First-principles data

* FeSO4 (Pnma): PBEsol a-axis lattice constant 8.690 angstrom, b-axis lattice constant 6.693 angstrom, length of lattice vector c 4.815 angstrom [measured: a = 8.704, b = 6.801, c = 4.787 Å (293 K, diffraction, on the paper's own axes)]
* 1T-zirconium disulphide (P-3m1): B3LYP (remark: it relaxed far from the starting structure) a-axis lattice constant 3.745 angstrom, length of lattice vector c 8.987 angstrom [measured: a = 3.69, c = 5.86 Å (CdI2 type (C6))]
* monoclinic Rb3Ta2AsS11 (Cc): rev-vdW-DF2 a-axis lattice constant 14.498 angstrom, b-axis lattice constant 12.816 angstrom, length of lattice vector c 9.588 angstrom, angle between the a and c axes 99.19 deg
* hexagonal lithium iodate (P63): r²SCAN+rVV10 a-axis lattice constant 5.436 angstrom, length of lattice vector c 5.050 angstrom [measured: a = 5.481, c = 5.171 Å (α, single crystal)]
* orthorhombic RbY(TeO3)2 (Pnma): BEEF-vdW a-axis lattice constant 14.149 angstrom, b-axis lattice constant 6.125 angstrom, length of lattice vector c 9.146 angstrom [measured: a = 13.728, b = 6.041, c = 8.632 Å (298 K, diffraction, on the paper's own axes)]
* orthorhombic praseodymium scandium oxide: BLYP a-axis lattice constant 5.909 angstrom, b-axis lattice constant 8.194 angstrom, length of lattice vector c 5.696 angstrom [measured: a = 5.78, b = 8.025, c = 5.608 Å (diffraction, on the paper's own axes)]
* orthorhombic diruthenium trisilicide: revPBE a-axis lattice constant 11.168 angstrom, b-axis lattice constant 9.032 angstrom, length of lattice vector c 5.585 angstrom [measured: a = 10.991, b = 8.905, c = 5.495 Å (diffraction, on the paper's own axes)]
* rock-salt rubidium bromide: vdW-DF-cx a-axis lattice constant 6.892 angstrom [measured: a = 6.85 Å (rock-salt, 298 K)]
* AsSeI (P21/c): r2SCAN a-axis lattice constant 9.279 angstrom, b-axis lattice constant 4.262 angstrom, length of lattice vector c 13.450 angstrom
* monoclinic disodium trititanate (P21/m): optB86b-vdW a-axis lattice constant 8.566 angstrom, b-axis lattice constant 3.798 angstrom, length of lattice vector c 9.138 angstrom, angle between the a and c axes 101.80 deg
* monoclinic indium tribromide (C2/m): rVV10 a-axis lattice constant 6.830 angstrom, b-axis lattice constant 11.822 angstrom, length of lattice vector c 6.670 angstrom, angle between the a and c axes 109.45 deg [measured: a = 6.646, b = 11.641, c = 6.633 Å (diffraction, on the paper's own axes)]
* Heusler Co2FeGe (Fm-3m): PBE0 a-axis lattice constant 5.715 angstrom [measured: a = 5.743 Å]
* orthorhombic BaAg2SnS4 (I222): PBEsol a-axis lattice constant 6.766 angstrom, b-axis lattice constant 7.092 angstrom, length of lattice vector c 8.082 angstrom [measured: a = 6.885, b = 7.122, c = 8.136 Å (single crystal, single-crystal X-ray diffraction, on the paper's own axes)]
* YbPO4 (I41/amd): rVV10 a-axis lattice constant 6.907 angstrom, length of lattice vector c 6.083 angstrom [measured: a = 6.824, c = 5.98 Å (zircon)]
* monoclinic tin hexathiohypodiphosphate (Pc): AM05 a-axis lattice constant 6.548 angstrom, b-axis lattice constant 7.572 angstrom, length of lattice vector c 11.554 angstrom, angle between the a and c axes 124.01 deg [measured: a = 6.523 Å (293 K, X-ray powder diffraction, on the paper's own axes)]
* orthorhombic Cs2AgVS4 (Fddd): PBE0 a-axis lattice constant 5.885 angstrom, b-axis lattice constant 14.221 angstrom, length of lattice vector c 24.613 angstrom [measured: a = 5.846, b = 13.943, c = 24.241 Å (diffraction, on the paper's own axes)]